{"compound": "tetragonal chromium fluoride (CrF3)", "space_group": "P42/mnm", "method": "r2SCAN+U", "mean atomic volume [Å³/atom]": 11.8}
{"compound": "monoclinic LiH2PO4", "space_group": "Pc", "method": "r2SCAN+D4", "mean atomic volume [Å³/atom]": 9.4, "measured": "LiH2PO4 (Pna21): volume 10.29 Å³/atom (diffraction)"}
{"compound": "tetragonal cesium thallium titanium oxide (CsTlTiO3)", "space_group": "P4/nmm", "method": "HSEsol", "mean atomic volume [Å³/atom]": 17.9}
{"compound": "rhombohedral cesium silver sulfide (CsAg3S2)", "space_group": "R-3m", "method": "r2SCAN", "mean atomic volume [Å³/atom]": 34.5, "measured": "CsAg3S2 (C2/m): volume 24.09 Å³/atom (diffraction)"}
{"compound": "tetragonal lithium vanadium oxide (Li3VO4)", "space_group": "I-42m", "method": "r2SCANh", "mean atomic volume [Å³/atom]": 10.4, "measured": "Li3VO4 (Pmn21): volume 10.65 Å³/atom (diffraction)"}
{"compound": "cubic cesium potassium lanthanum fluoride (Cs2KLaF6)", "space_group": "Fm-3m", "method": "r2SCAN", "mean atomic volume [Å³/atom]": 22.9}
{"compound": "PbThF6", "space_group": "I41/a", "method": "r2SCAN+rVV10", "mean atomic volume [Å³/atom]": 15.9}
{"compound": "orthorhombic KPbNbTcO6", "space_group": "Ima2", "method": "r2SCAN+rVV10", "mean atomic volume [Å³/atom]": 14.5}
{"compound": "trigonal magnesium niobium nickel arsenide (Mg2NbNi3As3)", "space_group": "P3m1", "method": "r2SCAN", "mean atomic volume [Å³/atom]": 15.7}
{"compound": "orthorhombic AgCr2Te3I", "space_group": "Ima2", "method": "r2SCAN", "mean atomic volume [Å³/atom]": 28.2}
{"compound": "Er2MgSe4", "space_group": "Fd-3m", "method": "r2SCAN+rVV10", "mean atomic volume [Å³/atom]": 27.1}
{"compound": "hexagonal neodymium iridium phosphide (Nd2IrP2)", "space_group": "P63/mmc", "method": "r2SCAN", "mean atomic volume [Å³/atom]": 22.3}
{"compound": "K5Ni2F12", "space_group": "P4/m", "method": "r2SCAN+U", "mean atomic volume [Å³/atom]": 15.4}
{"compound": "hexagonal PaIrAl intermetallic", "space_group": "P-62m", "method": "r2SCAN", "mean atomic volume [Å³/atom]": 19.2}
{"compound": "rhombohedral Sc2RhAl3 intermetallic", "space_group": "R-3m", "method": "r2SCAN", "mean atomic volume [Å³/atom]": 17.1}
{"compound": "rhombohedral titanium vanadium zinc boride (Ti3V2Zn4B10)", "space_group": "R3m", "method": "PBE", "mean atomic volume [Å³/atom]": 10.1}